First-principles data

A (111)-oriented surface of Ca1 Sr3 [Pm-3m] (13.6 Å thin film) was studied in PW91, where its work function Φ equals 1.11 eV. Within DFT-PBEsol, the (11-20) surface of TaP [P-6m2] (11.5 Å film) is found to have a work function Φ of 4.22 eV. Within DFT-PBE, a (100)-oriented surface of Ge1 Pt2 Si1 [Pmn2_1] (5.5 Å thin film) is found to have a work function Φ of 4.73 eV. A (010)-oriented surface of Ca2 Ga1 Sb1 [Amm2] (9.2 Å thin film) was studied in DFT-PBEsol, where its work function Φ equals 3.51 eV. Within PW91, a (010)-oriented surface of Au1 Co1 Si2 [Pmn2_1] (16.4 Å thin film) is found to have a work function Φ of 4.65 eV. Within DFT-PBE, a (001)-oriented surface of C49 TiSi2 [Cmcm] (10.6 Å thin film) is found to have a work function Φ of 4.42 eV. Measurements on TiSi2 (Fddd) find a work function of 3.95 eV. Within DFT-r2SCAN, a (11-20)-oriented surface of Co2 Ni1 Si6 [P-3m1] (5.7 Å thin film) is found to have a work function Φ of 4.94 eV. Within DFT (LDA), a (100)-oriented surface of MnP-type PtGe (11.5 Å thin film) is found to have a work function Φ of 5.06 eV. A (110)-oriented surface of Mo1 O1 S1 [F-43m] (5.9 Å thin film) was studied in DFT-PBE, where its work function Φ equals 4.48 eV. Within DFT-r2SCAN, a nanosheet of Se4 Sn1 Zr1 is found to have a work function Φ of 6.02 eV. Within revPBE, a (111)-oriented surface of Pd (13.7 Å thin film) is found to have a work function Φ of 4.94 eV. Experimentally, it has a work function of 5.67 eV ((111) face, from a review of measurements). Within PBE+D3(BJ), the (001) surface of rock-salt InAs [Fm-3m] (8.5 Å film) is found to have a work function Φ of 4.64 eV. Experiment gives InAs (F-43m) a work function of 5.07 eV. The (100) surface of Sn3Ge2 [P4/mbm] (12.0 Å film) was studied in DFT-PBEsol, where its work function Φ equals 4.17 eV. A (100)-oriented surface of orthorhombic CuSe2 (7.5 Å thin film) was studied in DFT-PBEsol, where its work function Φ equals 4.99 eV. Within DFT-PBE, the (100) surface of FeB-type TiSi [Pnma] (9.7 Å film) is found to have a work function Φ of 2.65 eV. The (010) surface of Ge2Sb2Te5 [Cm] (9.0 Å film) was studied in DFT-PBEsol (remark: doubtful: the cell's symmetry or starting geometry may have kept it from a lower structure), where its work function Φ equals 4.64 eV. As measured, Ge2Sb2Te5 (metastable rock salt, Fm-3m) has a work function of 5.1 eV (film, (111) face, laser photoemission). Within DFT-PBE, a (11-20)-oriented surface of Zr2CS MAX phase [P6_3/mmc] (8.6 Å thin film) is found to have a work function Φ of 3.23 eV. Within DFT-PBE, a (11-20) film of CdZn (about 9 Å thick, with In for the outermost Cd) (remark: doubtful) is found to have a work function Φ of 4.10 eV. Within DFT-PBEsol, a (110)-oriented surface of Lu1 N2 Ti1 [P4/mmm] (4.5 Å thin film) is found to have a work function Φ of 2.23 eV. Within DFT-PBEsol, a nanosheet of Ge1 S1 Se1 [P2/m] (3-layer) is found to have a work function Φ of 5.72 eV. Within DFT-PBE, a slab model of the (11-20) surface of Ga1 In1 Li3 (approx. thickness 9 Å, Hg instead of the outermost In) is found to have a work function Φ of 3.66 eV. A nanosheet of Nb3 S3 Se1 Te2 was studied in DFT-r2SCAN (remark: doubtful), where its work function Φ equals 5.23 eV. A (110)-oriented surface of Au1 Ni2 Ti1 Zn2 [P4mm] (8.4 Å thin film) was studied in DFT-PBE, where its work function Φ equals 4.52 eV. A (0001)-oriented surface of dhcp Al (16.2 Å thin film) was studied in rSCAN, where its work function Φ equals 4.18 eV. In experiments on Al (α-Al, fcc, Fm-3m), the work function is 4.28 eV.